Calculated properties

According to GGA-PBEsol, Be3Pd2Sc (No. 191) has a magnetization M of 0.0 μ_B/atom.

At the r2SCAN meta-GGA level, Lu2Os (I4/mmm) shows a magnetization M of 0.0 μ_B/atom.

According to evGW0, AsITe (No. 156) has a theoretical E_g of 1.3 eV.

At the r2SCAN+rVV10 level, As2MnZn2 (No. 164) shows a V/N of 18 Å³ per atom.

At the HSE06 hybrid DFT level, Br2ILi (No. 84) shows a theoretical E_g (direct) of 2.80 eV.

According to HSE06 hybrid DFT, S4SbTl3 (No. 2) has a theoretical E_g of 2.0 eV.

According to r2SCAN meta-GGA, wolframite-type MoNiO4 (No. 13) has a theoretical E_g of 1.8 eV. Experiment gives it a band gap of 1.7 eV (polycrystal, 295 K, optical reflectance edge).

At the r2SCAN meta-GGA level, Cu2CdTiTe4 (P-42m) shows a formation energy per atom of -0.5 eV per atom.

At the r2SCAN meta-GGA level, AgSbSe2 (No. 15) shows an effective hole mass m_h* along the direction of largest mass of 1.24 m_0, a splitting between the top two valence bands at the VBM of 0.32 eV, a smallest vertical gap to the next band up among states near the conduction band edge of 0.07 eV, a minimum energy spacing between the highest and second-highest valence bands near the band edge of 0.17 eV and a max(m_e*, m_h*) over all directions of 3.38 m_0.

At the r2SCAN meta-GGA level, CdPtRb2 (No. 164) shows a theoretical E_g of 0.0 eV.

At the GGA-PBEsol level, Cl6Cs2Th (No. 225) (window: 100 400) shows a phonon frequency ω of the strongest Raman-active mode with 100 < ω < 400 cm⁻¹ of 110 cm^-1, a Raman scattering efficiency of the strongest peak in the 100–400 cm⁻¹ range of 342.4 10⁻⁹ per cm and steradian, a total Raman scattering efficiency in the 100–400 cm⁻¹ range (excluding LO modes) of 464.7 10⁻⁹ per cm and steradian, an area of the dominant Raman band in the 100–400 cm⁻¹ window normalised to the whole-spectrum area of 74 % and a highest Γ-point phonon frequency without LO–TO splitting of 301 cm^-1.

At the r2SCAN+rVV10 level, Ba3PbSe4 (No. 221) shows an effective hole mass m_h* along the direction of largest mass of 0.40 m_0, a splitting between the top two valence bands at the VBM of 0.54 eV, a smallest vertical gap to the next band up among states near the conduction band edge of 0.00 eV, a minimum energy spacing between the highest and second-highest valence bands near the band edge of 0.33 eV, an absolute CBM offset between spin channels of 0.00 eV and an energy separation between the VBM and the opposite-spin valence band edge of 0.00 eV.

According to an optimally tuned hybrid with spin-orbit coupling, AsCdLiS3 (No. 9) has a theoretical E_g of 3.5 eV.

At the r2SCAN+D4 level, AsI3 (P63/mmc) shows an effective mass of electrons of 1.12 m_0.

According to Boltzmann equation in PET-MAD, on a structure that the potential relaxed and DFT didn't, AuLa2RbTe4 (No. 63) (temperature: 300) has a Tr(κ_L)/3 at 300 K (BTE, ML interatomic potential) of 0.49 W/(m K), a κ_ph at 300 K along the most thermally conductive direction, from the BTE using a machine learning potential (MLP) of 0.75 W/(m K), a lowest directional lattice thermal conductivity at 300 K from the Boltzmann transport equation with a machine-learning interatomic potential of 0.36 W/(m K), a κ_ph anisotropy ratio (max/min, 300 K, MLFF + BTE) of 2.09, an average isotopically pure lattice thermal conductivity at 300 K (BTE, machine-learning potential) of 0.49 W/(m K) and a mean relative phonon linewidth at 300 K (BTE, machine-learning potential) of 5.3 %.

According to r2SCAN meta-GGA, F3Li4PZn (No. 63) has a theoretical density of 3.06 g/cc, an E_compound − E_competing phases of 87 meV atom⁻¹ and an energy of cohesion of 3.78 eV per atom.